Calculated properties

With r²SCAN, we obtain for Ti2V (I4/mmm) a mass density of 4.91 g/cm³, an energy above the lowest-energy combination of other phases of 3 meV atom⁻¹, an E_coh per atom of 4.69 eV per atom and a D(E_F) of 1.43 per eV per atom.
Calculations on the (20-21) surface of Ba3Ga3NbSi2O14 (P321) with r²SCAN yield a surface energy γ of 1.06 J/m².
With r2SCAN+rVV10, we obtain for Y2ScN3 (P-3m1, No. 164) a B_0 of 184 GPa.
Measurements on Na2Zn2O3 (P21/c) find a volume of 12.91 Å³/atom (diffraction). Calculations on Na2Zn2O3 (P21/c) with HSE yield a mean atomic volume of 12.8 A^3/atom.
With r²SCAN, we obtain for Ba3Ag2Au3 (P-62m) a r2SCAN logarithmically averaged phonon energy ħω_log of 6.5 meV and a λ_ep⟨(ħω)²⟩ of 13.07 meV².
With r²SCAN, we obtain for a (01-12) slab of Pt2Au (P-3m1, No. 164) a surface energy γ of 1.45 J/m².
With GGA-PBEsol, we obtain for MgCrB4 (Pbam, No. 55) a maximum local magnetic moment of 0.72 μB, a J_s of 0.00 T, a modulus of the electron spin polarization P(E_F) of 0.00 % and an E(lowest non-FM order) − E(FM) of -20 meV per magnetic atom.
Calculations on InAlTe3 (Cc) with r²SCAN yield a r2SCAN λ_ep at 0.05 e⁻/atom doping of 1.662, an Allen-Dynes logarithmic average frequency ω_ln for n-type doping of 0.05 carriers per atom, calculated with r2SCAN of 4.7 meV, a r2SCAN-based critical temperature for superconductivity in anisotropic theory under n-type doping of 0.05 electrons per atom of 7.6 K and a r2SCAN superconducting transition temperature at a doping of 0.05 electrons per atom of 7.5 K.
With PBEsol, for the best-conducting or the mean polarisation, we obtain for La3SiN (Pnma, No. 62) (wavelength: 1550, thickness: 10) (remark: above a zero of ε1 at 1.18 eV that is too damped to count) a lowest plasmon energy for the most conductive or the average polarisation of 11.53 eV.
Calculations on Cu5As2 (Ibam) with the RPA on formation and cohesion (on r2SCAN's orbitals) yield a RPA cohesive energy of 3.13 eV per atom.
Calculations on Ta3FeRu2 (Cmmm, No. 65) with r²SCAN yield a B_0 of 250 GPa.
With r²SCAN, we obtain for CuZn2InSe4 (I-42m, No. 121) a heat of formation of -0.70 eV per atom.
With r²SCAN, we obtain for BaZnGa (P-6m2) an a* minus b* in the CIE L*a*b* colour space of -5.3.
Calculations on Sm3Mg4Ga4 (Immm, No. 71) with r²SCAN yield a degree of cancellation of the positive thermal expansivity contribution by negative-γ phonon modes at T = 300 K (r2SCAN meta-GGA) of 0.00 % and an orientationally averaged coefficient of linear thermal expansion α_L at 300 K from fully quasiharmonic r²SCAN calculations of 15.4 ppm/K.
With r²SCAN, we obtain for Sr3Cu4Sb4 (C2/m, No. 12) a heat of formation of -0.65 eV per atom.
With time-dependent r2SCAN, we obtain for Zr6BI12 (R-3) an energy of the dominant peak in the electron energy-loss spectrum from time-dependent DFT of 18.0 eV.